DFT results

r2SCAN run on Na₂HgS₂ (space group I4/mmm) finished: density = 3.991 g/cm³, mean distance to the nearest neighbour = 2.538 Å, lattice constant a = 4.060 Å, lattice constant c = 15.68 Å, mean distance from the S site to its first shell of neighbours = 2.310 Å
PBEsol run on In2Al2As3P (space group Pmm2) finished: volume = 25 Å³/atom
MS0 run on CaZnOTe (space group P6₃mc), lattice fixed to that of SrZnOTe finished: calculated smallest direct gap = 1.922 eV
LDA (VWN) run on NiAg5 (space group Cmmm), +1.5% biaxial strain in the (001) plane finished: density of states within about 0.2 eV of the Fermi level = 0.385 states/eV per atom
r2SCAN run on TlIn₄Cl₂Br₃ (space group C2/m) finished: volume = 35 Å³/atom
WC run on Nb2VRh (space group P4/mmm), +4.5% biaxial strain in the (001) plane finished: volume = 16 Å³/atom
SevenNet-0 (machine-learned potential) run on Sc3NbN4 (space group Cmmm) finished: shear modulus (Hill average) = 100.1 GPa, Young's modulus (Hill average) = 265.2 GPa, Poisson's ratio (Hill average) = 0.325, longitudinal speed of sound in a polycrystal = 8.556 km/s, transverse speed of sound in a polycrystal = 4.355 km/s, elastic Debye temperature = 650.1 K
PBEsol+D3(BJ) run on SrMgGa₂Al (space group I4̄m2) finished: density of states within about 0.2 eV of the Fermi level = 0.270 states/eV per atom
PBEsol+D3(BJ) run on ordered K₂Sn₀.₅Ge₀.₅SeTe (space group Pm) (remark: doubtful: it includes the strain energy of another functional's geometry) finished: energy of formation = -0.8 eV/atom
r2SCANh run on Hf₃TeS₂H₃Br₃ (space group Cm) (remark: doubtful: it includes the strain energy of another functional's geometry) finished: energy of mixing from HfSHBr and HfTeHBr in the R3m structure = -0.718 meV/atom
PET-OMat-S (machine-learned potential) run on Ag₂GeS₃ (space group Cmc2₁) finished: volume = 23 Å³/atom; vs observed: volume = 22.06 Å³/atom (diffraction)
PET-MAD-S 1.6 (machine-learned potential) run on Pt₄AuCu (space group P4/mmm) finished: shear modulus (Hill average) = 51.71 GPa, Young's modulus (Hill average) = 142.7 GPa, elastic constant C11 = 303.4 GPa, elastic constant C12 = 145.3 GPa, elastic constant C13 = 161.4 GPa, elastic constant C33 = 248.7 GPa
r2SCAN+rVV10 run on MoVTe₄ (space group P6̄m2), -4.5% uniaxial deformation along [11̄00] finished: lowest optical phonon at the zone centre (negative if imaginary) = 21.78 cm⁻¹
PBEsol run on ordered In₀.₂₅Al₀.₇₅P₀.₅Sb₀.₂₅As₀.₂₅ (space group Cm) finished: energy of formation = -0.3 eV/atom
PBEsol run on FePtAgNi₅ (space group P4/mmm) finished: volume = 12 Å³/atom
r2SCAN run on ordered CoGeS₀.₅Te₁.₅ (space group R3m), lattice fixed to that of Sn₂Ge₂STe₃ finished: mean distance to the nearest neighbour = 2.650 Å, mean distance from the Co site to its first shell of neighbours = 2.640 Å
HSE06 run on SrCu2GeSi (space group I4mm) (remark: doubtful: it includes the strain energy of another functional's geometry) finished: energy of formation = -0.3 eV/atom
r2SCAN run on Cs₂SeF₂Br₃Cl (space group Fmm2) finished: energy of formation = -1.6 eV/atom
HSE12s run on Sn₂Ge₂RuP₄ (space group P1) finished: transverse speed of sound in a polycrystal = 3.544 km/s, elastic Debye temperature = 431.3 K
GLLB-SC run on M'-YTaO₄ (space group P2/c), (100)-plane biaxial strain: +1% finished: calculated band gap = 6.8 eV; vs observed: unstrained YTaO4 (P2/c): band gap = 5.1 eV (powder, absorption edge and luminescence excitation)
r2SCAN+D3(BJ) run on SnS2 (space group R-3m), +1.6% biaxial strain in the (0001) plane, other dimensions held (remark: without LO-TO splitting) finished: top optical phonon = 350 cm-1; vs observed: unstrained SnS2 (P-3m1): highest zone-centre phonon = 339 cm⁻¹ (single crystal, room-temperature far-infrared reflectivity)
MS1 run on MnCu₂Al₃ (space group Cmmm) (remark: doubtful: it includes the strain energy of another functional's geometry) finished: energy of formation = -0.3 eV/atom
r2SCAN run on In2GaAl2N5 (space group Cm) finished: mean distance from Ga to its 4 nearest neighbours = 1.967 Å, mean distance from In to its 4 nearest neighbours = 2.147 Å
optB88-vdW run on HgTl₂PbBr₄ (space group C2/m) finished: volume = 35 Å³/atom
SevenNet-l3i5 (machine-learned potential) run on NiRhAl2 (space group P3m1) finished: shear modulus (Hill average) = 32.59 GPa, Young's modulus (Hill average) = 89.51 GPa, elastic constant C11 = 147.6 GPa, elastic constant C12 = 89.19 GPa, elastic constant C13 = 96.48 GPa, elastic constant C33 = 224.5 GPa
PBEsol run on Mg₂ZnTe₃ (space group P3̄m1) finished: energy of formation = -0.6 eV/atom
r2SCAN run on ordered ZrS₁.₇₅Te₀.₂₅ (space group R3m) finished: calculated smallest direct gap = 0.400 eV
LDA run on CaNbO₃ (space group Imma) finished: density of states within about 0.4 eV of the Fermi level = 0.335 states/eV per atom
TPSS run on AuGaSe2 (space group P42/m) finished: mean electron mass = 0.90 m_e
OFR2 run on Mg₂Zn₄Se₃Te₃ (space group P3m1) finished: energy of formation = -0.7 eV/atom
HSE06 run on ScIr₂Ga₄ (space group R3̄m) finished: volume = 16 Å³/atom
HSE06 run on MgLi₂SiSe₄ (space group I4̄2m) finished: volume = 23 Å³/atom